Calculated properties

Q: What does r²SCAN give for YAuH₂O₄ (#6)?
A: The calculated band gap is 0.0 eV.

Task: estimate the GGA-PBEsol result for Sc₃AlN₄ (#221).
Answer: lattice constant a 4.395 Å, density 4.263 g/cm³ and mean distance to the nearest neighbour 2.197 Å

Task: estimate the SevenNet-0 (machine-learned potential) result for Mg₃ZnO₄ (#10).
Answer: shear modulus (Hill average) 82.43 GPa, Young's modulus (Hill average) 208.5 GPa, Poisson's ratio (Hill average) 0.265, longitudinal speed of sound in a polycrystal 7.744 km/s, transverse speed of sound in a polycrystal 4.381 km/s and elastic Debye temperature 678.4 K

Q: What does MS2 give for Al2AsSb (R3m) (remark: doubtful: it includes the strain energy of another functional's geometry)?
A: The energy of formation is -0.4 eV per atom.

Task: estimate the DFT-LDA result for Zn₇GeO₈ (#8) (remark: doubtful: the gap is so narrow that the bands may be inverted).
Answer: hole mass (harmonic mean over directions) 1.736 m_e

Q: What does GGA-PBEsol give for AgAsSe₂ (#166)?
A: The density of states within about 0.2 eV of the Fermi level is 0.155 states/eV per atom and the mean Fermi velocity is 5.100 10⁵ m/s.

Q: What does GGA-PBEsol give for Ga₅AlAs₆ (#156)?
A: The energy of formation is -0.3 eV per atom.

Q: What does GW (G₀W₀@PBE) give for BN (boron nitride) (#187) (+3% biaxial strain in (0001), no Poisson relaxation)?
A: The calculated band gap is 5.7 eV.
Experimentally, unstrained BN (P-6m2) has an optical gap of 6.04 eV (deep-UV cryogenic micro-photoluminescence of the exciton).